DFT results

* AuCu₃InBi (P-6m2, hexagonal): r2SCAN meta-GGA volume 18.3 Å³ per atom
* La₂ZrTiO₇ (Cmc2₁, orthorhombic), ε_[100] = -2%, uniaxial: DFT (PBEsol) volume 13.5 Å³ per atom
* HfTi₂ZrN₄ (P2/m, monoclinic): PET-OMat-S (machine-learned potential) volume 10.8 Å³ per atom
* zinc oxide: MACE-MPA-0 (machine-learned potential) volume 12.4 Å³ per atom [experiment: volume = 11.90 Å³/atom (293 K, diffraction)]